Mg₄VN₄ (P4̄3m), biaxially strained by +2.4% in the (001) plane, cell otherwise fixed
functional: r2SCAN+rVV10
density of states within about 0.2 eV of the Fermi level: 0.314 states/eV per atom
spin polarisation near the Fermi level: 100 %
largest spin moment on one atom: 1.156 μB

ordered Hf₀.₇₅Ti₀.₂₅O₂ (P2/m), +1% isotropic strain within the (100) plane
functional: DFT (PBE)
energy relative to the unstrained cell: 2.225 meV/atom
mean in-plane stress, positive in tension: 3.034 GPa

ordered Sn₀.₂₅Si₀.₇₅O₂ (C2), -2% isotropic strain within the (001) plane
functional: PET-OMat-S (machine-learned potential)
volume: 15.7 Å³/atom

MoSiC₂ (P6₃mc)
functional: PET-MAD-S 1.6 (machine-learned potential)
bulk modulus: 214 GPa

MnFe₂Co (R3̄m), uniaxial strain ε = +2% along [112̄0]
functional: DFT (PBE)
remark: doubtful
volume: 11.1 Å³/atom

TeO₂ (P4₃2₁2), biaxially strained by +1.6% in the (001) plane, cell otherwise fixed
functional: HSE06@PBE
calculated smallest direct gap: 3.908 eV
measured: unstrained TeO2 (alpha-TeO2 (paratellurite), P41212): smallest direct gap = 3.79 eV (powder, diffuse reflectance spectroscopy)

ordered Ga₀.₇₅Al₀.₂₅P₀.₇₅As₀.₂₅ (Cm), biaxially strained by +3% in the (001) plane, cell otherwise fixed
functional: PBE+D3(BJ)
calculated smallest direct gap: 0.913 eV

ZnCdHfGeO₆ (R3), biaxially strained by +2.25% in the (0001) plane, cell otherwise fixed
functional: DFT (PBE)
calculated band gap: 2.02 eV

RbKCoF₅ (C2/m)
functional: PBE+U
magnetic moment: 0.00 μB/atom

NbSn₂Se₆ (C2/m)
functional: DFT (PBE)
density of states within about 0.2 eV of the Fermi level: 0.263 states/eV per atom

Ge3Si (P-3m1)
functional: DFT (PBEsol)
remark: doubtful: it includes the strain energy of another functional's geometry
formation energy: 0.03 eV/atom

ZrN (P6₃/mmc)
functional: PET-OMAD-S (machine-learned potential)
bulk modulus: 224 GPa
measured: ZrN (Fm-3m): bulk modulus = 248 GPa

TlGaS₂ (P6̄m2)
functional: PET-OMat-S+D3(BJ) (machine-learned potential)
volume: 24.5 Å³/atom

HfW₃C₂ (P6₃/mmc), +2% isotropic strain within the (0001) plane
functional: PET-OMAD-S (machine-learned potential)
energy relative to the unstrained cell: 9.445 meV/atom
mean in-plane stress, positive in tension: 5.709 GPa

ordered CdS₀.₆Se₀.₂Te₀.₂ (Imm2), under 8 GPa
functional: DFT (PBE)
lattice constant a: 4.190 Å
lattice constant b: 4.190 Å
lattice constant c: 28.81 Å
density: 5.679 g/cm³
mean distance to the nearest neighbour: 2.514 Å
shortest distance from S to its first shell of neighbours: 2.480 Å

Y2ScAlN4 (Cm)
functional: DFT (r2SCAN)
formation energy: -1.69 eV/atom

GeCSi₆ (Cm), -2.4% isotropic strain within the (100) plane
functional: rSCAN
density of states within about 0.2 eV of the Fermi level: 0.084 states/eV per atom

ordered In₀.₅Ga₂.₅NAs₂ (Pm)
functional: PET-OMAD-S (machine-learned potential)
elastic Debye temperature: 341.5 K

rutile MgF₂ (P4₂/mnm), under 2.5 GPa
functional: PW91
calculated smallest direct gap: 7.401 eV
measured: MgF2 (P42/mnm) at ambient pressure: optical gap = 11.8 eV (single crystal)

SnGe2Se3 (P-3m1), +3% biaxial strain in the (0001) plane
functional: hybrid DFT (HSE06)
calculated band gap: 0.00 eV

WMo3N4 (Fmm2)
functional: DFT (PBEsol)
lattice constant a: 5.678 Å
lattice constant b: 5.693 Å
lattice constant c: 9.868 Å
density: 10.99 g/cm³
mean distance to the nearest neighbour: 2.155 Å
shortest distance from Mo to its first shell of neighbours: 2.151 Å

Hf₂PdH₂ (I4/mmm)
functional: DFT (PBE)
volume: 12.6 Å³/atom

Ta₆C₂N (P312)
functional: DFT (PBE)
density of states within about 0.2 eV of the Fermi level: 0.315 states/eV per atom

BaCd₄La (F4̄3m)
functional: DFT (PBEsol)
volume: 26.7 Å³/atom

TiGe (F4̄3m)
functional: DFT (PBE)
calculated smallest direct gap: 0.230 eV

HfSnO₄ (Cmmm), uniaxial strain ε = -2% along [010]
functional: PBE0@PBE
calculated smallest direct gap: 4.967 eV

Fe₆CuSn₄ (R3̄m), under 5 GPa
functional: DFT-LDA
density of states within about 0.4 eV of the Fermi level: 0.749 states/eV per atom
spin polarisation near the Fermi level: -32.92 %
largest spin moment on one atom: 1.946 μB

double perovskite Ba₂LiOsO₆, +0.75% isotropic strain within the (111) plane
functional: DFT (PBE)
magnetic moment: 0.06 μB/atom

Na₄SnO₄ (P1̄)
functional: PBE+D3(BJ)
electron effective mass: 0.38 m_e

Si2GeO6 (C222), +2.4% uniaxial strain along [100]
functional: PET-OMat-S (machine-learned potential)
volume: 15.0 Å³/atom

SbTaO4 (Pmn21)
functional: SevenNet-l3i5 (machine-learned potential)
formation energy: -2.03 eV/atom

NaNiOF₂ (P1̄)
functional: PBE+U
formation energy: -1.90 eV/atom